DFT results

Q: What does TM give for LaPd4Zn in Cmmm?
A: The cell volume per atom is 17.8 Å³/atom.

Q: What does AM05 give for AlBr6La in Fm-3m?
A: The cell volume per atom is 39.4 Å³/atom.

Task: estimate the DFT-r2SCAN result for AlRu4Ti3 in R-3m.
Answer: cell volume per atom 14.1 Å³/atom

Q: What does r²SCAN+D4 give for ClCsO2 in Cmcm?
A: The cell volume per atom is 22.6 Å³/atom.

Q: What does DFT-PBEsol give for MgTaGe in P4/nmm?
A: The cell volume per atom is 18.3 Å³/atom.

Q: What does DFT (LDA) give for GaRu3Ti2 in P4/mmm?
A: The cell volume per atom is 13.6 Å³/atom.

Task: estimate the MACE-MPA-0 (machine-learned potential) result for CoNi2Ru2 in C2/m.
Answer: cell volume per atom 12.4 Å³/atom

Task: estimate the PET-OMAD-S (machine-learned potential) result for hcp Ru in P6_3/mmc (uniaxially strained by +1.5% along [11-20]).
Answer: cell volume per atom 13.4 Å³/atom
In the lab, unstrained Ru (P63/mmc) shows a volume of 13.57 Å³/atom (diffraction).

Task: estimate the r²SCAN+SOC result for Ga3LaPt in I4mm.
Answer: cell volume per atom 20.0 Å³/atom

Q: What does DFT-HSE06 give for IrNiPtV in Pmmm (remark: doubtful)?
A: The cell volume per atom is 13.5 Å³/atom.

Q: What does DFT-PBEsol give for InGaAl2N4 in C2/m (at 8 GPa)?
A: The cell volume per atom is 9.4 Å³/atom.

Q: What does PET-OMAD-S (machine-learned potential) give for Cs2Ag2Cd2Te3Se in C2?
A: The cell volume per atom is 31.2 Å³/atom.

Q: What does DFT-PBEsol give for BLiSe2 in I-42d?
A: The cell volume per atom is 17.4 Å³/atom.

Q: What does vdW-DF3-opt1 give for ordered In0.25Ga0.75Sb in P3m1?
A: The cell volume per atom is 30.2 Å³/atom.

Task: estimate the DFT-r2SCAN result for FeO4Ta in F222.
Answer: cell volume per atom 12.3 Å³/atom

Q: What does SCAN+rVV10 give for Al3Cu in Pm-3m?
A: The cell volume per atom is 14.5 Å³/atom.